Simulation summary

According to r²SCAN, PtRh5 in P-62m has an average volume per atom of 14.0 Å³/atom.
According to MGGAC, Al4FeMn3 in P4/mmm has a net spin moment of 1.38 μB/atom.
According to GGA-PBEsol, LaSn2BiO6 in R-3 has a CBM effective mass of 0.99 m0.
According to SCAN, antiperovskite Co4N (at p = 16 GPa) has an electronic density of states near the Fermi level (within about 0.2 eV) of 0.937 states/eV per atom, a spin polarization near EF of -78.48 % and a maximum local spin moment of 2.038 Bohr magnetons. Measurements on Co4N (Pm-3m) find an ordered moment of 1.75 μB (film, for Co, 17 K, polarised neutron reflectivity at 0.5 T).
According to r²SCAN, KS2Y in R-3m (lattice parameters set to KLaS2 values) has a CBM effective mass of 0.71 m0.
At the GGA-PBEsol level, Ag2Ca3Ga in P4/mmm shows a bulk elastic modulus of 42 GPa.
At the r²SCAN level, ordered ScSn0.75Ge0.25 in Pmm2 shows a lattice constant a of 4.050 Å, a lattice constant b of 4.195 Å, a c lattice constant of 10.67 Å, a mass density of 5.576 g/cc, a mean nearest-neighbour distance of 2.874 Å and a shortest center-to-vertex distance in the Sn coordination polyhedron of 2.854 Å.
At the r²SCAN level, Hf3PdPtZr3 in R3 shows a heat of formation of -0.43 eV/atom.
According to r2SCAN+D3(BJ), C7H8O2S in P-1 has an average volume per atom of 9.5 Å³/atom. Measurements on it find a volume of 10.32 Å³/atom (293 K, diffraction).
At the rev-vdW-DF2 level, MoPt2S8Sn in P2/m shows a heat of formation of -0.48 eV/atom.
At the GGA-PBEsol level, ordered Cd0.25Hg0.75Te in Pmn2_1 (-2.25% (001) biaxial strain) shows a strain energy of 8.583 meV/atom and a mean in-plane normal stress in the tension-positive convention of -1.752 GPa.
According to GGA-PBEsol, Ag7Ni in C2/m has a heat of formation of 0.08 eV/atom.
At the HSE06 level, MgPb4SSe4 in I4/m (+0.5% (001) biaxial strain) shows an average volume per atom of 27.5 Å³/atom.
At the SevenNet-0 (machine-learned potential) level, PbSnCdSe3 in P21/m shows a lowest ω_opt(Γ) (< 0 if imaginary) of 15.83 1/cm.
At the GGA-PBEsol level, FeGaPt2 in I4/mmm (+2% uniaxial deformation along [001], cell otherwise fixed) shows a net spin moment of 0.83 μB/atom.
According to HSE06, Al5Ga2Sb7 in R3m ((0001) in-plane biaxial strain of +2%, no out-of-plane cell relaxation) has a theoretical E_gap of 0.94 eV.
At the v2-sregTM level, CuSn2 in Fm-3m (remark: doubtful) shows an electronic density of states near the Fermi level (within about 0.2 eV) of 0.477 states/eV per atom and an average Fermi velocity of 10.95 10⁵ m/s.
At the SCAN level, Al5MoRh4 in P4/mmm (on the lattice of Ti5MoRh4) shows a theoretical E_gap of 0.00 eV.
At the PET-MAD-S 1.6 (machine-learned potential) level, In2Se3 in R-3m (at p = 2 GPa) shows an average volume per atom of 24.0 Å³/atom. Measurements on In2Se3 (R-3m) at ambient pressure find a volume of 27.85 Å³/atom (diffraction).
At the HSE06+D3(BJ) level, C8H6N2O2Te4 in P-1 shows an average volume per atom of 13.9 Å³/atom.
According to LDA, In5PdY3 in P-62m (remark: doubtful: it includes the strain energy of another functional's geometry) has a heat of formation of -0.71 eV/atom.
At the r²SCAN level, Cd6Co in R-3 (remark: doubtful: the cell isn't fully relaxed; without LO-TO splitting) shows an ω_max(Γ) of 148 1/cm.
According to r²SCAN, La3RhSn2Zn3 in P-62m has an average volume per atom of 24.1 Å³/atom.
According to r²SCAN, Al6NbTi in Cmme (at p = 6 GPa) has an average volume per atom of 15.0 Å³/atom.